DFT results

- potassium tellurate(IV) in P-3: DFT-r2SCAN hole mass in the heaviest direction 5.58 mₑ, holes' distance to the next band at their edge 0.44 eV, holes' least distance to the next band, among the states near their edge 0.25 eV, distance from the holes' edge to the other spin's 0.00 eV
- In4IrSr in Pmma: DFT-r2SCAN volume 24.2 Å³ per atom
- titanium(III) phosphide (100) in Fm-3m: DFT-r2SCAN surface energy 0.72 J/m²
- Hf3Pb4TeO13 in R3m: DFT-HSE06 calculated band gap 2.51 eV
- Bi2GaBa in C2/c: r2SCAN+rVV10 net magnetic moment 0.00 μB per atom
- Cd5TeSe4 in P3m1: r2SCAN+rVV10 calculated band gap 0.43 eV [experimental value: CdSe0.8Te0.2 (alloy, P63mc): band gap 1.56 eV (film, optical absorption)]
- sarcopside-type Ni3(PO4)2 in P21/c: Boltzmann equation in r2SCAN+U share of the lattice thermal conductivity that is tunnelling between modes at 300 K by the Boltzmann equation in r2SCAN+U 4.00 %, mean width of the phonons, as a share of their frequency, at 300 K by the Boltzmann equation in r2SCAN+U 1.50 %
- Co2Sm3Ge4 in C2/m: DFT-r2SCAN density 8.04 g/cm³, energy above competing phases 27 meV/atom, states at Fermi level 0.46 per eV per atom
- AlTi4C3 in P63/mmc: DFT-r2SCAN volume 12.1 Å³ per atom
- SmIrSb in Pnma: r2SCAN, for the best-conducting or the mean polarisation (remark: above a zero of ε1 at 1.55 eV that is too damped to count) energy of the lowest plasmon for the best-conducting or the mean polarisation 16.55 eV
- Zn2SiS4 in I-42m: Meep, on r2SCAN with the gap of HSE06 wire-grid extinction ratio at 193 nm 33.3 dB, wire-grid transmittance at 193 nm 19 %
- TiHf7O16 in P-1: DFT-r2SCAN formation energy -3.73 eV per atom
- BiSbSe3 in Pnma: HSE06, with r2SCAN's spin-orbit correction calculated band gap in the photodiode 0.90 eV
- CuSc2Se in Cmcm: DFT-HSE06 calculated band gap 0.00 eV
- Sc5AsSe5 in C2/m: DFT-r2SCAN net magnetic moment 0.00 μB per atom
- C49 TiSi2 in Cmcm, (131) surface: DFT-r2SCAN surface energy 1.64 J/m²
- Nb2SrO4 in Pbcm: r2SCAN+rVV10 calculated band gap 1.31 eV
- Sb4Te3Se3 in Cm: r2SCAN+rVV10 bulk modulus 32 GPa
- SnHgAg2TeSe3 in P1: optB86b-vdW formation energy -0.14 eV per atom
- La2N in R-3m, wavelength: 633, thickness: 10: r2SCAN, from the optical spectrum plasma energy of the free electrons 3.66 eV
- MoOF3 in P21/c: HSEsol formation energy -2.43 eV per atom
- ZrHf4C4 in I4/m: DFT-r2SCAN shear modulus 153 GPa, Young's modulus 366 GPa
- ZnSeO3·H2O in P21/c: strained cells' levels (r2SCAN, without spin-orbit coupling) holes' deformation potential 1.0 eV
- Y4In3 in R-3: DFT-r2SCAN largest atomic moment 0.54 μB, magnetisation 0.00 T, size of the spin polarisation at Fermi level 0.00 %, lead of parallel spins over the best other order -42 meV per magnetic atom
- AlTa3C2 (0001) in P63/mmc: DFT-r2SCAN surface energy 2.62 J/m²
- V5GeSi2 in I4/mcm: DFT-r2SCAN density 6.01 g/cm³, energy above competing phases 33 meV/atom, cohesive energy 5.10 eV/atom, states at Fermi level 0.54 per eV per atom
- tetragonal yttrium digermanate: DFT-r2SCAN net magnetic moment 0.00 μB per atom
- MnLaSrSbO6 in Pc: DFT-r2SCAN (remark: with a line 82% as strong at 333 cm⁻¹) strongest infrared line 357 cm⁻¹
- 1T-stannic selenide: HSE06+D3 volume 24.6 Å³ per atom [experimental value: volume 25.74 Å³/atom (diffraction)]
- In3GaSb4 in P-43m: r2SCAN+rVV10 net magnetic moment 0.00 μB per atom
- Sr2CoO4 in I4/mmm: DFT-r2SCAN volume 12.8 Å³ per atom
- VTiCrS4 in Cm: DFT-r2SCAN formation energy -1.33 eV per atom